Computed values

## TiV$_{2}$NbSi$_{8}$ [Pmm2]
PET-OMat-S (machine-learned potential) results
V/N: 13.9 A^3/atom

## orthorhombic NiCoPtSi6 [Imm2]
LDA results
density of electronic states g(E) within roughly 0.2 eV on either side of the Fermi level: 0.172 states/eV per atom

## Fe2Co2PtNi7 [Pmm2]
PBE results
length of lattice vector a: 3.571 Å
length of lattice vector b: 3.626 Å
c lattice constant: 10.62 Å
theoretical density: 10.09 g/cc
mean nearest-neighbor separation: 2.489 Å
shortest Co–X distance (X in the first shell): 2.467 Å

## SnSiO4 [C2]
PBEsol results
remark: without LO-TO splitting
highest phonon wavenumber at q = 0 (without LO–TO splitting): 1131 cm⁻¹

## CdZnW$_{2}$O$_{8}$ [P2], -3% biaxial strain parallel to (010)
PBEsol results
electron band mass: 1.42 m0

## anti-Ruddlesden-Popper Sr$_{4}$Sb$_{2}$O [I4/mmm], +6.75% [100]/[001] shear strain
PBEsol results
strain energy per atom: 10.46 meV atom⁻¹
σ$_{shear}$: 1.654 GPa

## Au2Pb [Fd-3m], -1% biaxial strain in the (001) plane
EAM (force field) results
strain energy per atom: 1.240 meV atom⁻¹
mean in-plane stress (negative in compression): -0.953 GPa

## HfNb$_{3}$Si$_{4}$ [Pm], -1.2% [100] uniaxial strain
LDA results
density of electronic states g(E) within roughly 0.2 eV on either side of the Fermi level: 0.538 states/eV per atom

## InGa$_{3}$Al$_{2}$N$_{6}$ [P3m1]
PBEsol results
V/N: 11.7 A^3/atom

## CdSnN2 [R3m], at 3 GPa
PBEsol results
length of lattice vector a: 3.482 Å
c lattice constant: 17.40 Å
theoretical density: 7.069 g/cc
mean nearest-neighbor separation: 2.069 Å
average of the 4 shortest interatomic distances from the Cd site: 2.190 Å

## TiIrCoAl [P4mm]
SevenNet-0 (machine-learned potential) results
lowest Γ-point phonon frequency excluding acoustic modes (imaginary reported as negative): 122.0 cm⁻¹

## MgSiAs2O8 [Amm2]
r2SCAN results
V/N: 11.2 A^3/atom

## Zn$_{2}$SnSiO$_{6}$ [R3]
vdW-DF results
electron band mass: 0.24 m0

## ZnGa2S4 [R-3m]
MACE-MPA-0+D3(BJ) (machine-learned potential) results
ΔE$_{f}$: -0.76 eV/atom

## arsenic trichloride [R$\bar{3}$], external pressure of 1 GPa
GW (G₀W₀@PBE) results
calculated direct gap E$_{g}$,dir: 5.509 eV

## Li$_{6}$In$_{5}$Sn [P3m1]
SevenNet-0 (machine-learned potential) results
elastic stiffness constant C$_{11}$: 41.59 GPa
elastic stiffness constant C$_{12}$: 30.61 GPa
elastic stiffness constant C$_{13}$: 26.86 GPa
elastic stiffness constant C$_{33}$: 48.24 GPa
elastic stiffness constant C$_{44}$: 1.53 GPa

## RuNi$_{3}$Ge$_{3}$Si [Pm]
r2SCAN+rVV10 results
density of electronic states g(E) within roughly 0.2 eV on either side of the Fermi level: 0.235 states/eV per atom

## TiMoCN [P3m1]
rSCAN results
remark: doubtful: it includes the strain energy of another functional's geometry
ΔE$_{f}$: -0.68 eV/atom

## niobium nitride [I4$_{1}$md], biaxially strained by -2.25% in the (001) plane, cell otherwise fixed
PET-OMAD-S (machine-learned potential) results
remark: without LO-TO splitting
highest phonon wavenumber at q = 0 (without LO–TO splitting): 589 cm⁻¹

## Fe$_{4}$Pd [I4/mmm]
PET-OMat-S (machine-learned potential) results
bulk modulus K: 169 GPa

## NbW$_{3}$Se$_{5}$Te$_{3}$ [Cm], biaxially strained by +3% in the (100) plane, cell otherwise fixed
rev-vdW-DF2 results
calculated E$_{gap}$: 0.00 eV

## rock-salt tin antimonide [Fm$\bar{3}$m], biaxially strained by +2.4% in the (001) plane, cell otherwise fixed
PBE+D3(BJ) results
remark: without LO-TO splitting
highest phonon wavenumber at q = 0 (without LO–TO splitting): 95 cm⁻¹

## Sc$_{2}$GeSnO$_{7}$ [Cm]
PBE results
calculated direct gap E$_{g}$,dir: 3.471 eV

## InAl$_{2}$BN$_{4}$ [Pm]
PBE results
average of the 4 shortest interatomic distances from the In site: 2.086 Å

## Cd3ZnSSe3 [Cm], +3% biaxial strain in the (001) plane
Stillinger-Weber (force field) results
V/N: 26.5 A^3/atom

## WTaSi$_{4}$ [Pmma]
LDA results
density of electronic states g(E) within roughly 0.4 eV on either side of the Fermi level: 0.506 states/eV per atom

## HfMoO$_{5}$ [Pm], -3% [100] uniaxial strain
PBE0@PBE results
calculated E$_{gap}$: 2.55 eV

## phosphorus triiodide, ultrathin sheet
PBE results
lowest Γ-point phonon frequency excluding acoustic modes (imaginary reported as negative): -80.21 cm⁻¹

## dinickel silicide [I4/mmm]
SevenNet-0 (machine-learned potential) results
remark: doubtful
V/N: 12.4 A^3/atom
measured: Ni2Si (P63/mmc): volume = 10.51 Å³/atom (diffraction)

## RbBe$_{2}$BO$_{3}$F$_{2}$ [R32], -2.4% biaxial strain parallel to (0001)
r2SCAN results
calculated direct gap E$_{g}$,dir: 6.583 eV
measured: unstrained RbBe2BO3F2 (R32): optical gap = 8.18 eV (UV absorption edge)

## HgZnSSe [P3m1], at the lattice parameters of CdZnSSe
TPSS results
calculated E$_{gap}$: 0.00 eV

## Au$_{5}$Bi [R32]
PBE results
remark: doubtful
c lattice constant: 13.89 Å
shortest Au–X distance (X in the first shell): 2.888 Å
maximum first-shell Au–neighbour separation r$_{max}$: 3.307 Å